Simulation summary

1. CuBiOSe (space group P4/nmm): revTPSS longitudinal speed of sound 3.89 km/s, transverse speed of sound 2.01 km/s, Debye temperature 259 K [observed: longitudinal speed of sound = 3.29 km/s (polycrystal, 295 K, ultrasonic pulse-echo), transverse speed of sound = 1900 m/s, or 1.9 km/s, Debye temperature = 243 K (polycrystal, from elastic constants, from ultrasonic speeds of sound)]
2. wurtzite BeO (space group P63mc): B3LYP elastic constant C33 494 GPa, elastic constant C44 151 GPa, elastic constant C66 171 GPa [observed: C33 = 494 GPa (bromellite, 298 K), C44 = 147.7 GPa (bromellite, single crystal), C66 = 152 GPa (single crystal)]
3. LuNiC2 (space group Amm2): DFT-PBE lattice constant a 3.478 Å, lattice constant b 4.492 Å, lattice constant c 5.954 Å [observed: a = 3.45, b = 4.479, c = 5.986 Å (295 K, powder X-ray diffraction, on the paper's own axes)]
4. Ta$_{2}$Rb$_{3}$AsS$_{11}$ (space group Cc): r²SCANh computed least direct gap 2.86 eV [observed: optical gap = 2.21 eV (powder, electronic absorption spectroscopy)]
5. marcasite-type RuSb$_{2}$: DFT-PBEsol lattice constant a 5.959 Å, lattice constant b 6.666 Å [observed: a = 5.951, b = 6.674, c = 3.179 Å (diffraction, on the paper's own axes)]
6. Au$_{2}$Y (space group I4/mmm): vdW-DF-cx energy of formation -0.9 eV per atom [observed: formation enthalpy = -253.8 kJ/mol (high-temperature direct synthesis calorimetry)]
7. CrB-type PtZr: DFT-PBE energy of formation -1.1 eV per atom [observed: formation enthalpy = -190 kJ/mol, or -0.99 eV/atom]
8. akimotoite (MgSiO$_{3}$): r²SCAN+D4 lattice constant a 4.721 Å, lattice constant c 13.516 Å [observed: a = 4.728, c = 13.559 Å (ilmenite type)]
9. NiTa2O6 (space group P42/mnm): r²SCAN+rVV10, corrected for spin-orbit coupling energy of formation -2.7 eV per atom
10. AlI$_{3}$ (space group P2$_{1}$/c): r²SCAN0 lattice constant a 9.813 Å, lattice constant b 6.315 Å, lattice constant c 12.272 Å, cell angle β 108.15 degrees
11. perovskite TiEuO$_{3}$ (space group Pm$\bar{3}$m): r²SCAN+D3 isotropic shear modulus 117 GPa, isotropic Young's modulus 294 GPa, isotropic Poisson's ratio 0.255, elastic constant C11 377 GPa, elastic constant C12 112 GPa, elastic constant C13 112 GPa [observed: Young's modulus = 280 GPa (from the resonant ultrasound elastic moduli of Li et al.), C11 = 307.2 GPa (cubic perovskite, single crystal, 288 K, resonant ultrasound spectroscopy), C12 = 107.1 GPa (at 288 K, by resonant ultrasound spectroscopy, on a single crystal)]
12. half-Heusler ZrNiSn (space group F-43m): BLYP bulk modulus 108 GPa
13. tetragonal SnO: DFT (LDA) energy of formation -1.5 eV per atom [observed: formation enthalpy = -68.4 kcal/mol (single crystal, 298 K)]
14. rock-salt HfC (space group Fm$\bar{3}$m): r²SCAN+rVV10 lattice constant a 4.631 Å [observed: a = 4.638 Å]
15. rock-salt ThS: vdW-DF2 volume 25 Å³ per atom [observed: volume = 22.80 Å³/atom (diffraction)]
16. perovskite OsNaO$_{3}$: vdW-DF2 isotropic shear modulus 83.2 GPa, isotropic Young's modulus 209 GPa, isotropic Poisson's ratio 0.257, elastic constant C11 251 GPa, elastic constant C12 69.8 GPa, elastic constant C13 124 GPa
17. K3GdF6 (space group P21/c): BLYP net moment 0.7 μB per atom
18. rock-salt TmTe, 4f electrons in the valence: PBE+U net moment 0.5 μB per atom
19. L12 FeNi3 (space group Pm-3m): revPBE net moment 1.2 μB per atom [observed: saturation moment per atom = 1.183 μB (magnetic induction)]
20. cubic UO$_{2}$: r²SCAN+D4 (remark: in its own antiferromagnetic order) net moment 0.0 μB per atom
21. ε-CoSi: DFT (LDA) elastic constant C33 427 GPa, elastic constant C44 136 GPa, elastic constant C66 136 GPa [observed: C44 = 115.9 GPa (single crystal, 300 K)]
22. Mg3Sb2 (space group P-3m1): vdW-DF3-opt2 energy of formation -0.4 eV per atom [observed: formation enthalpy = -71.74 kcal/mol, or -0.6222 eV/atom (α, 298 K)]
23. spinel In$_{2}$HgS$_{4}$: vdW-DF3-opt2 lattice constant a 10.957 Å [observed: a = 10.812 Å (spinel)]
24. CaB6 (space group Pm-3m): LAK computed least direct gap 0.17 eV [observed: band gap = 1.15 eV (cubic hexaboride, single crystal, ARPES combined with RIXS and x-ray absorption)]
25. trirutile CoSb$_{2}$O$_{6}$: MS2 (remark: in its own antiferromagnetic order) net moment 0.0 μB per atom
26. A15 AuTi$_{3}$: DFT (LDA) energy of formation -0.4 eV per atom
27. Li$_{2}$Mo$_{2}$O$_{11}$Se$_{2}$ (space group Pmn2$_{1}$): r²SCAN+rVV10 computed band gap 2.7 eV
28. KYbSiS4 (space group P21): revTPSS volume 25 Å³ per atom [observed: volume = 24.10 Å³/atom (298 K, diffraction)]
29. cotunnite-type SnCl$_{2}$ (space group Pnma): PET-OMat (a learned potential that was trained on PBE), at its own relaxed structure and not DFT's energy of formation -1.0 eV per atom [observed: formation enthalpy = -1.123 eV/atom (298 K, tabulated standard enthalpy of formation)]
30. TlTaS3 (space group Pnma): BEEF-vdW lattice constant a 9.543 Å, lattice constant b 3.543 Å, lattice constant c 14.755 Å [observed: a = 9.228, b = 3.503, c = 14.209 Å (diffraction, on the paper's own axes)]
31. cubic perovskite ZrCaO$_{3}$: PBE+D3 lattice constant a 4.114 Å [observed: a = 4.02 Å (diffraction)]
32. InTlP$_{2}$Se$_{6}$ (space group P$\bar{1}$), on the r2SCAN+rVV10 structure: CAM-B3LYP computed least direct gap 4.85 eV